DFT results

rock-salt TiN, (110) in-plane biaxial strain of +1.5% | MEAM (force field) | volume: 9.7 Å³/atom [experiment: unstrained TiN (Fm-3m): volume = 9.51 Å³/atom (diffraction)]
BaAl4Si3 (P4/mmm) | DFT-PBE | elastic constant C33: 58.72 GPa | elastic constant C44: 11.83 GPa | Poisson's ratio (Hill average): 0.348 | longitudinal speed of sound in a polycrystal: 4.564 km/s | transverse speed of sound in a polycrystal: 2.202 km/s | elastic Debye temperature: 264.4 K
NbPtS2Se2 (Imm2) | MACE-MPA-0 (machine-learned potential) | formation energy: -0.58 eV/atom
HgZn3S2Se2 (P3m1) | SevenNet-0 (machine-learned potential) | lowest optical phonon at the zone centre (negative if imaginary): 30.43 cm⁻¹
HfZr₂O₆ (C2), -2% [001] uniaxial strain | DFT-PBE | electron effective mass: 0.64 m_e
SnGeBi₂Te₅ (P1), P1-type order, 56% pairs of dissimilar atoms | DFT-PBEsol | volume: 32.2 Å³/atom
ordered Ge₀.₅Si₀.₅O₂ (Pmn2₁) | PBE+D3 | hole mass (harmonic mean over directions): 1.330 m_e
YSc₂Ga₂N₅ (Imm2), -0.8% [001] uniaxial strain | r²SCAN+D3(BJ) | volume: 11.2 Å³/atom
MnTe (P6₃/mmc), pressurized to 3 GPa | DFT-PBEsol | lattice constant a: 3.893 Å | lattice constant c: 6.080 Å | density: 7.596 g/cm³ | mean distance to the nearest neighbour: 2.713 Å | shortest distance from Mn to its first shell of neighbours: 2.713 Å | longest distance from Mn to its first shell of neighbours: 3.040 Å [experiment: MnTe (NiAs type (B8), P63/mmc) at ambient pressure: a = 4.13, c = 6.71 Å; MnTe (α, NiAs type, P63/mmc) at ambient pressure: density = 6.08 g/cm³ (293 K, X-ray unit cell volume)]
LiIrF₆ (R3̄) | vdW-DF-cx | magnetic moment: 0.25 μB/atom
Cs₂NiO₂ (I4/mmm) | PET-OMat-S (machine-learned potential) | volume: 27.2 Å³/atom
BaIn₂ (P4/nmm) | DFT-r2SCAN | formation energy: -0.60 eV/atom
InBPAs (Pm) | MACE-MPA-0 (machine-learned potential) (remark: without LO-TO splitting) | highest zone-center phonon: 438 cm-1
V₈CN (P4/mmm), pressurized to 9 GPa | MACE-MPA-0 (machine-learned potential) | volume: 11.9 Å³/atom
wurtzite ZnS (P63mc) | DFT-PBE | lowest optical phonon at the zone centre (negative if imaginary): 67.37 cm⁻¹ | mean electronic relative permittivity: 5.845 [experiment: ZnS (zinc blende, F-43m): electronic permittivity = 5.1]
Ni₄Al₂BiSb (Pm), +1% [001] uniaxial strain | DFT (LDA) | lattice constant a: 5.198 Å | lattice constant b: 3.835 Å | lattice constant c: 5.814 Å | density: 8.876 g/cm³ | mean distance to the nearest neighbour: 2.451 Å | shortest distance from Ni to its first shell of neighbours: 2.383 Å
PbSrZr₂O₆ (Fm3̄m) | DFT-PBEsol | formation energy: -2.92 eV/atom
TaNbVN₃ (P3m1), pressurized to 4 GPa | DFT-PBE | density of states within about 0.4 eV of the Fermi level: 0.298 states/eV per atom
AlBN2 (P3m1), +2% biaxial strain in the (0001) plane, other dimensions held | DFT-PBEsol (remark: without LO-TO splitting) | highest zone-center phonon: 1002 cm-1
LiCaAlP₂ (Pmmm), (001) in-plane biaxial strain of -2.25% | DFT-PBE | lattice constant a: 3.730 Å | lattice constant b: 4.898 Å | lattice constant c: 6.494 Å | density: 1.903 g/cm³ | mean distance to the nearest neighbour: 2.559 Å | shortest distance from Al to its first shell of neighbours: 2.443 Å
NbTaAl10 (R-3) | DFT-r2SCAN | formation energy: -0.24 eV/atom
Ta₅Nb (P2/m) | DFT-PBEsol | volume: 17.7 Å³/atom
SiO₂ (C2/c), +1.6% [001] uniaxial strain | HSE06@PBE | theoretical smallest direct gap: 7.442 eV [experiment: unstrained SiO2 (P42/mnm): optical gap = 8.75 eV (single crystal, 290 K, optical absorption threshold)]
Mn₃SnC (Pm3̄m) | DFT-PBEsol | magnetic moment: 0.65 μB/atom [experiment: saturation moment per atom = 0.234 μB (cubic antiperovskite, powder, 5 K, SQUID magnetization)]
Ta3Al2C3Si2 (R3m), +1.5% biaxial strain in the (10-10) plane | DFT-PBEsol | volume: 13.0 Å³/atom
Cu₄InGa₃O₈ (P3̄m1), (101̄0) in-plane biaxial strain of -1% | SevenNet-l3i5 (machine-learned potential) | energy relative to the unstrained cell: 2.456 meV/atom | mean in-plane stress, positive in tension: -3.301 GPa
Hf₃NbN₄ (C2/c) | PET-MAD-S 1.6 (machine-learned potential) | shear modulus (Hill average): 128.7 GPa | Young's modulus (Hill average): 325.6 GPa | highest zone-centre vibration of the computed cell: 561.2 cm⁻¹ | energy relative to the C2/m order with 42% unlike pairs: -3.629 meV/atom | Poisson's ratio (Hill average): 0.265 | longitudinal speed of sound in a polycrystal: 5.705 km/s
LaCr₇O₁₂ (C2/m) | PBE+U | magnetic moment: 1.05 μB/atom
open-framework Si (Si24) | DFT-PBE | hole mass (harmonic mean over directions): 0.300 m_e [experiment: Si (phase not stated): hole mass = 0.16 m_e (lowest hole mass)]
ordered CdS₀.₅Se₀.₅ (P3m1), at the lattice parameters of Hg₂SSe | PET-OMat-S (machine-learned potential) | bulk modulus: 41 GPa
YScGa₂N₄ (Cm) | PET-OMAD-S (machine-learned potential) | formation energy: -1.00 eV/atom
MoSe₂, nanosheet | DFT-PBEsol | formation energy: -0.71 eV/atom